* Ba3Be3As2PH3 in R3, rhombohedral, +2.4% biaxial strain in the (10-10) plane, other dimensions held: hybrid DFT (HSE06) calculated band gap 2.10 eV
* CsCl-type iron rhodium: DFT (PBEsol) density of states within about 0.2 eV of the Fermi level 1.068 states/eV per atom, mean Fermi velocity 3.098 10⁵ m/s, spin polarisation near the Fermi level -77.82 %, shear modulus (Hill average) 87.17 GPa, Young's modulus (Hill average) 231.5 GPa, elastic constant C11 292.9 GPa [experimental value: Young's modulus 170 GPa (measured Young's modulus)]